Simulation summary

Within PBEsol+D3(BJ), CuB2I8 (P-3m1, trigonal) is found to have a DOS within ~0.4 eV of E_F of 0.450 states/eV per atom. Ca3Ga8 (Immm, orthorhombic) (+2% biaxial strain in the (001) plane) was studied in DFT-LDA, where its DOS within ~0.4 eV of E_F equals 0.368 states/eV per atom. Within r2SCAN meta-GGA, ordered ZrSe0.25Te1.75 (P3m1, trigonal) is found to have a DOS within ~0.4 eV of E_F of 0.263 states/eV per atom. Ru4NiSi10 (I4/m, tetragonal) (on the lattice of Co4NiSi10) was studied in DFT (PBE), where its DOS within ~0.4 eV of E_F equals 0.206 states/eV per atom. NbZrSi2O8 (I-4m2, tetragonal) (+3.6% uniaxial strain along [001]) was studied in DFT (PBEsol), where its DOS within ~0.4 eV of E_F equals 0.286 states/eV per atom, its E_strained − E_unstrained equals 15.74 meV atom⁻¹ and its uniaxial stress σ (positive in tension) equals 12.65 GPa. Within PBE+D3(BJ), GeSn2Cu3O6 (Pmm2) (at 6 GPa) (remark: doubtful) is found to have a DOS within ~0.4 eV of E_F of 0.503 states/eV per atom and a highest spin magnetic moment among all atomic sites of 0.391 μ_B. Within DFT (PBE), IrNi7Ge2Si6 (Pm) (+1% biaxial strain in the (001) plane) is found to have a DOS within ~0.4 eV of E_F of 0.300 states/eV per atom, an E_strained − E_unstrained of 2.149 meV atom⁻¹ and a mean biaxial stress (tension positive) of 2.653 GPa. Within DFT-LDA, SnSi2 (Cm, monoclinic) (on the lattice of GeSi2) is found to have a DOS within ~0.4 eV of E_F of 0.061 states/eV per atom. Nb2Mo2S5Se3 (P3m1, trigonal) was studied in r2SCAN+D3(BJ) (remark: doubtful), where its DOS within ~0.4 eV of E_F equals 0.356 states/eV per atom. Within DFT (PBE), HfTiSSe3 (P3m1, trigonal) is found to have a DOS within ~0.4 eV of E_F of 0.224 states/eV per atom. Within PBE+D3(BJ), NbW3S8 (P-6m2, hexagonal) (-2% uniaxial strain along [0001]) is found to have a DOS within ~0.4 eV of E_F of 0.186 states/eV per atom, an E_strained − E_unstrained of 1.902 meV atom⁻¹ and a uniaxial stress σ (positive in tension) of -1.631 GPa. Within DFT (PBE), SrPbRu2O6 (Pmma, orthorhombic) (Pmma order with 67% unlike pairs) is found to have a DOS within ~0.4 eV of E_F of 0.511 states/eV per atom, a spin polarisation in the vicinity of the Fermi level of -32.23 %, a maximum zone-centre vibrational frequency of the computational cell of 592.3 cm-1, a highest spin magnetic moment among all atomic sites of 1.035 μ_B and a total energy with respect to the Imm2-ordered phase of 2.227 meV atom⁻¹. FeTeS (P21/c, monoclinic) (+1% uniaxial strain along [010]) was studied in DFT (PBE) (remark: doubtful), where its DOS within ~0.4 eV of E_F equals 0.553 states/eV per atom. Within LDA (VWN), C14 TiZn2 (+3% biaxial strain in the (0001) plane) (remark: doubtful) is found to have a DOS within ~0.4 eV of E_F of 1.113 states/eV per atom. ZrTaCu2 (P4mm) (at 4 GPa) was studied in revPBE, where its DOS within ~0.4 eV of E_F equals 0.899 states/eV per atom. Within DFT (PBE), TaVN2 (P-6, hexagonal) (+1.5% uniaxial strain along [1-100]) is found to have a DOS within ~0.4 eV of E_F of 0.249 states/eV per atom, an E_strained − E_unstrained of 2.786 meV atom⁻¹ and a uniaxial stress σ (positive in tension) of 5.700 GPa. Within r2SCAN+rVV10, Ru2Al9 (P21/c) is found to have a DOS within ~0.4 eV of E_F of 0.354 states/eV per atom. Within DFT-LDA, MoReS4 (P-3m1) (at 2 GPa) is found to have a DOS within ~0.4 eV of E_F of 0.423 states/eV per atom. Within DFT (PBEsol), Pd8Ta3Si (P-6m2) is found to have a DOS within ~0.4 eV of E_F of 0.695 states/eV per atom. Within WC, ordered ZrGe0.25Si1.75 (C2, monoclinic) is found to have a DOS within ~0.4 eV of E_F of 0.336 states/eV per atom. Within vdW-DF2, L12 Fe3Ga (Pm-3m) (spins ferromagnetic) is found to have a DOS within ~0.4 eV of E_F of 0.545 states/eV per atom, a spin polarisation in the vicinity of the Fermi level of -35.47 % and a highest spin magnetic moment among all atomic sites of 2.334 μ_B. When Fe3Ga (Fm-3m) is measured, the ordered moment is 1.7 μB (for Fe). TlTe (I4/mcm) (-1% biaxial strain in the (100) plane) was studied in DFT (PBEsol) (remark: doubtful), where its DOS within ~0.4 eV of E_F equals 0.248 states/eV per atom. Within PBE+rVV10L, CuGaSe2 (Pmn21, orthorhombic) is found to have a DOS within ~0.4 eV of E_F of 0.076 states/eV per atom. W3Mo2CrN6 (C2/m, monoclinic) was studied in r2SCAN+rVV10, where its DOS within ~0.4 eV of E_F equals 0.369 states/eV per atom, its spin polarisation in the vicinity of the Fermi level equals 7.96 % and its highest spin magnetic moment among all atomic sites equals 2.508 μ_B.